Computed values

[GGA-PBEsol] Au3CsSe2 (space group P-3m1, No. 164), (10-10) biaxial strain, ε = -1.5%: ε_s = 9.5
[GGA-PBE] rock-salt strontium monotelluride, +2% strain applied along the [111] axis: ε_s = 12.1
[GGA-PBEsol] SrFCl (space group P4/nmm, No. 129), lattice parameters set to BaFCl values (remark: doubtful): ε_s = 27.0 [experimental value: unstrained SrFCl (P4/nmm): static permittivity 8.2 (in the basal plane)]
[PBE+D3(BJ)-ATM] ZrSnO3 (space group R3m, No. 160), (0001) biaxial strain, ε = +1%: ε_s = 27.3
[GGA-PBEsol] aphthitalite (NaK3S2O8), P = 2.5 GPa: ε_s = 7.1
[GGA-PBEsol] Al2GaBP4 (space group Pmm2, No. 25) (remark: doubtful): ε_s = 11.8
[LDA] scandium thiophosphate (space group I-4, No. 82): ε_s = 16.3
[LDA] Mg2SiGeO6 (space group R3), +1.5% biaxial strain in the (0001) plane: ε_s = 10.2
[GGA-PBE] cesium hexachloroplatinate(IV) (space group Fm-3m, No. 225), uniaxial ε_[001] = +1.5%, ε_⊥ = 0: ε_s = 6.3
[GGA-PBEsol] SnSi3O8 (space group P2/m, No. 10), uniaxial ε_[001] = +1.5%, ε_⊥ = 0: ε_s = 12.1
[GGA-PBEsol] t-zirconium(IV) oxide: ε_s = 51.0 [experimental value: static permittivity 26 (tetragonal, ceramic, 298 K, at 100 kHz)]
[GGA-PBE] Ga3Al2As5 (space group I-4m2) (remark: doubtful): ε_s = 15.1
[GGA-PBE] Al2In3BN6 (space group P31m, No. 157) (remark: doubtful): ε_s = 13.8
[GGA-PBEsol] orthorhombic lithium magnesium nitride, (100) biaxial strain, ε = -1.5%: ε_s = 11.1
[r²SCAN] calcium diiodide (space group Pnnm, No. 58), +1.6% strain applied along the [010] axis: ε_s = 7.2
[GGA-PBEsol] ZnMgO2 (space group R-3m, No. 166): ε_s = 16.2
[GGA-PBEsol] MgGaInO4 (space group R3m, No. 160), (0001) biaxial strain, ε = +1.5%: ε_s = 10.1
[GGA-PBE] cubic BaZrO3 (space group Pm-3m), -1% biaxial strain in the (111) plane: ε_s = 69.4 [experimental value: unstrained BaZrO3 (perovskite, Pm-3m): static permittivity 43 (298 K)]
[r²SCAN] enargite-type copper(I) tetrathiophosphate, +6.75% shear, axes [100] and [001]: ε_s = 10.1
[GGA-PBE] CdBe3S2Te2 (space group R3m, No. 160): ε_s = 9.8
[GGA-PBEsol] HfZrO4 (space group I-4m2, No. 119), (001) biaxial strain, ε = +1.5%: ε_s = 15.5 [experimental value: Hf0.5Zr0.5O2 (alloy): static permittivity 61 (10 nm film, 1 kHz, zero bias, oxygen-deficient (0.1 s ozone dose), mixed orthorhombic/tetragonal, small-signal capacitance)]
[GGA-PBE] Ga4ZnMgO8 (space group F-43m, No. 216): ε_s = 11.2
[GGA-PBEsol] InScN2 (space group R-3m, No. 166): ε_s = 42.6
[GGA-PBE] magnesium monoxide (space group Fm-3m, No. 225), (001) biaxial strain, ε = -0.8%: ε_s = 10.4 [experimental value: unstrained MgO (Fm-3m): static permittivity 9.6 (298 K, dc)]